compound & symmetry & system & functional & result & measured \\
\hline
PtSnWTe6 & P3m1 & - & rev-vdW-DF2 & mass per unit volume 8.470 g cm⁻³; nearest-neighbor distance averaged over all atoms 2.821 Å; unit-cell parameter a 3.959 Å; c-axis lattice parameter 18.25 Å; mean bond length between the Te site and its 3 nearest neighbours 2.826 Å & - \\
trigonal Sn4Pb9Si3 & P3m1 & - & r²SCAN & mass per unit volume 7.076 g cm⁻³; nearest-neighbor distance averaged over all atoms 2.810 Å; unit-cell parameter a 4.606 Å; c-axis lattice parameter 30.96 Å; mean bond length between the Pb site and its 4 nearest neighbours 2.879 Å & - \\
rock-salt TiN & - & uniaxial [001] strain of -1.5% & GGA-PBEsol & mass per unit volume 5.589 g cm⁻³; nearest-neighbor distance averaged over all atoms 2.070 Å; shortest Ti–neighbor distance in the first coordination shell 2.070 Å; longest Ti–neighbour distance in the first coordination sphere 2.107 Å; strain averaged over the two transverse directions 0.239 % & unstrained TiN (face-centred cubic, Fm-3m): density = 5.43 g/cm³ \\
cubic In4Bi3Sb & P-43m & - & LDA & mass per unit volume 6.988 g cm⁻³; nearest-neighbor distance averaged over all atoms 2.836 Å; unit-cell parameter a 6.597 Å; mean bond length between the Bi site and its 4 nearest neighbours 2.870 Å & - \\
In4N3F3 & C2 & - & GGA-PBEsol & mass per unit volume 6.604 g cm⁻³; nearest-neighbor distance averaged over all atoms 2.163 Å; unit-cell parameter a 10.64 Å; lattice parameter b 5.260 Å; c-axis lattice parameter 5.761 Å; lattice angle β of the conventional cell 119.4 degrees & - \\
BaCaFe2O6 & P4/mmm & - & GGA-PBE & mass per unit volume 5.478 g cm⁻³; nearest-neighbor distance averaged over all atoms 2.077 Å; unit-cell parameter a 3.888 Å; c-axis lattice parameter 7.723 Å; mean bond length between the Ba site and its 12 nearest neighbours 2.805 Å & - \\
3R-CaGe2 & R-3m & - & GGA-PBEsol & mass per unit volume 4.360 g cm⁻³; nearest-neighbor distance averaged over all atoms 2.716 Å; unit-cell parameter a 3.955 Å; c-axis lattice parameter 15.63 Å; minimum pair distance r_min around Ca sites 3.068 Å & - \\
cubic Pt3Al7 & Im-3m & -2% (110) biaxial strain & LDA & mass per unit volume 8.015 g cm⁻³; nearest-neighbor distance averaged over all atoms 2.504 Å; shortest Pt–neighbor distance in the first coordination shell 2.492 Å; longest Pt–neighbour distance in the first coordination sphere 2.761 Å; ε⊥ (normal to the (110) plane) 2.070 % & - \\
rhombohedral Li2TaAsO6 & R-3 & - & GGA-PBEsol & mass per unit volume 6.301 g cm⁻³; nearest-neighbor distance averaged over all atoms 1.879 Å; unit-cell parameter a 5.019 Å; c-axis lattice parameter 13.26 Å; mean bond length between the As site and its 6 nearest neighbours 1.840 Å & - \\
rhombohedral Mg2CaHgSe4 & R3m & - & GGA-PBE & mass per unit volume 5.396 g cm⁻³; nearest-neighbor distance averaged over all atoms 2.831 Å; unit-cell parameter a 4.045 Å; c-axis lattice parameter 39.42 Å; avg. 1NN shell distance (Se site) 2.850 Å & - \\
rock-salt AgF & Fm-3m & +0.75% (001) biaxial strain & GGA-PBE & mass per unit volume 6.642 g cm⁻³; nearest-neighbor distance averaged over all atoms 2.481 Å; shortest Ag–neighbor distance in the first coordination shell 2.481 Å; longest Ag–neighbour distance in the first coordination sphere 2.528 Å; ε⊥ (normal to the (001) plane) -1.156 % & unstrained AgF (Fm-3m): density = 7.076 g/cm³ (293 K) \\
Co2Ge & Pnma & - & GGA-PBE & mass per unit volume 9.079 g cm⁻³; nearest-neighbor distance averaged over all atoms 2.374 Å; unit-cell parameter a 5.038 Å; lattice parameter b 3.835 Å; c-axis lattice parameter 7.214 Å; mean bond length between the Co site and its 13 nearest neighbours 2.593 Å & a = 5.02, b = 3.82, c = 7.26 Å (orthorhombic Co2Si-type, XRD, on the paper's own axes); Co2Ge (hexagonal, P63/mmc): density = 8.91 g/cm³ (theoretical) \\
cubic V6SnSb & Pm-3 & +2% (110) biaxial strain & GGA-PBE & mass per unit volume 7.347 g cm⁻³; nearest-neighbor distance averaged over all atoms 2.526 Å; shortest V–neighbor distance in the first coordination shell 2.392 Å; longest V–neighbour distance in the first coordination sphere 3.111 Å; ε⊥ (normal to the (110) plane) -2.057 % & - \\
monoclinic AuTlCl4 & C2/m & - & PBE+D3(BJ) & mass per unit volume 5.648 g cm⁻³; nearest-neighbor distance averaged over all atoms 2.645 Å; unit-cell parameter a 11.66 Å; lattice parameter b 3.917 Å; c-axis lattice parameter 7.068 Å; lattice angle β of the conventional cell 98.32 degrees & - \\
trigonal AuSbBiCl & P3m1 & - & PBE+D3(BJ) & mass per unit volume 9.249 g cm⁻³; nearest-neighbor distance averaged over all atoms 2.653 Å; unit-cell parameter a 3.354 Å; c-axis lattice parameter 20.75 Å; mean bond length between the Bi site and its 4 nearest neighbours 3.088 Å & - \\
Ga4PSb3 & Pmm2 & - & GGA-PBEsol & mass per unit volume 5.349 g cm⁻³; nearest-neighbor distance averaged over all atoms 2.505 Å; unit-cell parameter a 4.201 Å; lattice parameter b 8.416 Å; c-axis lattice parameter 5.928 Å; mean bond length between the Ga site and its 4 nearest neighbours 2.576 Å & - \\
orthorhombic In2GaAl2As5 & Imm2 & - & GGA-PBEsol & mass per unit volume 4.869 g cm⁻³; nearest-neighbor distance averaged over all atoms 2.490 Å; unit-cell parameter a 4.125 Å; lattice parameter b 20.59 Å; c-axis lattice parameter 5.845 Å; mean bond length between the As site and its 4 nearest neighbours 2.529 Å & - \\
fluorite-type SrF2 & - & -1.5% (001) biaxial strain & GGA-PBEsol & mass per unit volume 4.431 g cm⁻³; nearest-neighbor distance averaged over all atoms 2.482 Å; shortest F–neighbor distance in the first coordination shell 2.482 Å; longest F–neighbour distance in the first coordination sphere 2.482 Å; ε⊥ (normal to the (001) plane) 1.166 % & unstrained SrF2 (fluorite, Fm-3m): density = 4.24 g/cm³ \\
L11 PtCu & R-3m & - & r²SCAN & mass per unit volume 15.73 g cm⁻³; nearest-neighbor distance averaged over all atoms 2.644 Å; unit-cell parameter a 2.724 Å; c-axis lattice parameter 12.75 Å; mean bond length between the Cu site and its 12 nearest neighbours 2.684 Å & a = 2.7, c = 12.9 Å (L1_1 (rhombohedral, ordered)); PtCu (hongshiite, R-3m): density = 15.75 g/cm³ \\
hexagonal HfSiC2 & P6_3mc & P3m1-ordered, unlike-pair fraction 50% & GGA-PBEsol & mass per unit volume 7.397 g cm⁻³; nearest-neighbor distance averaged over all atoms 1.964 Å & - \\
trigonal InB3N2P2 & P3m1 & - & PBE+D3(BJ) & mass per unit volume 4.040 g cm⁻³; nearest-neighbor distance averaged over all atoms 1.869 Å; unit-cell parameter a 2.643 Å; c-axis lattice parameter 16.12 Å; mean bond length between the In site and its 6 nearest neighbours 2.643 Å & - \\
AuCoIn2Sn6 & C2 & - & GGA-PBEsol & mass per unit volume 8.671 g cm⁻³; nearest-neighbor distance averaged over all atoms 2.670 Å; unit-cell parameter a 6.388 Å; lattice parameter b 11.48 Å; c-axis lattice parameter 6.255 Å; lattice angle β of the conventional cell 90.39 degrees & - \\
hexagonal InAlO3 & P6_3/mmc & - & GGA-PBEsol & mass per unit volume 5.783 g cm⁻³; nearest-neighbor distance averaged over all atoms 1.938 Å; unit-cell parameter a 3.253 Å; c-axis lattice parameter 11.89 Å; mean bond length between the Al site and its 5 nearest neighbours 1.880 Å & - \\
Heusler Ni2CuSn & - & - & GGA-PBE & mass per unit volume 9.254 g cm⁻³; nearest-neighbor distance averaged over all atoms 2.594 Å; unit-cell parameter a 5.991 Å; mean bond length between the Cu site and its 8 nearest neighbours 2.594 Å & a = 5.934 Å (D0_3) \\
tetragonal MgIn2GeO6 & P4/mmm & - & GGA-PBEsol & mass per unit volume 6.481 g cm⁻³; nearest-neighbor distance averaged over all atoms 1.982 Å; unit-cell parameter a 3.772 Å; c-axis lattice parameter 7.609 Å; mean bond length between the In site and its 12 nearest neighbours 2.689 Å & - \\
tetragonal SnSi2 & I4/mmm & - & GGA-PBE & mass per unit volume 4.903 g cm⁻³; nearest-neighbor distance averaged over all atoms 2.681 Å; unit-cell parameter a 3.378 Å; c-axis lattice parameter 10.38 Å; minimum pair distance r_min around Sn sites 2.999 Å & - \\
tetragonal Fe3Pt2Ni3 & P4mm & - & LDA & mass per unit volume 13.06 g cm⁻³; nearest-neighbor distance averaged over all atoms 2.509 Å; unit-cell parameter a 3.583 Å; c-axis lattice parameter 7.265 Å; mean bond length between the Fe site and its 12 nearest neighbours 2.557 Å & - \\
Ge2SbGaTe5 & P3m1 & P3m1 order with 10% unlike pairs & rev-vdW-DF2 & mass per unit volume 6.296 g cm⁻³; nearest-neighbor distance averaged over all atoms 2.893 Å; unit-cell parameter a 4.164 Å; c-axis lattice parameter 34.25 Å & - \\
ScB12 & Fm-3m & - & GGA-PBEsol & mass per unit volume 2.893 g cm⁻³; nearest-neighbor distance averaged over all atoms 1.766 Å; unit-cell parameter a 7.375 Å; mean bond length between the Sc site and its 24 nearest neighbours 2.740 Å & density = 2.836 g/cm³ (cubic, X-ray density), a = 7.422 Å (UB12 type, X-ray powder diffraction) \\
tetragonal CrTi3HfN5 & I4mm & - & GGA-PBEsol & mass per unit volume 7.618 g cm⁻³; nearest-neighbor distance averaged over all atoms 2.058 Å; unit-cell parameter a 3.021 Å; c-axis lattice parameter 21.21 Å; mean bond length between the Hf site and its 6 nearest neighbours 2.153 Å & - \\
cubic diamond (C) & - & +3% (110) biaxial strain & GGA-PBE & mass per unit volume 3.315 g cm⁻³; nearest-neighbor distance averaged over all atoms 1.558 Å; shortest C–neighbor distance in the first coordination shell 1.558 Å; longest C–neighbour distance in the first coordination sphere 1.592 Å; ε⊥ (normal to the (110) plane) -0.322 % & unstrained C (diamond, Fd-3m): density = 3.5 g/cm³ (CVD) \\
trigonal ScInN2 & P3m1 & - & GGA-PBE & mass per unit volume 5.103 g cm⁻³; nearest-neighbor distance averaged over all atoms 2.129 Å; unit-cell parameter a 3.563 Å; c-axis lattice parameter 5.557 Å; avg. 1NN shell distance (In site) 2.176 Å & - \\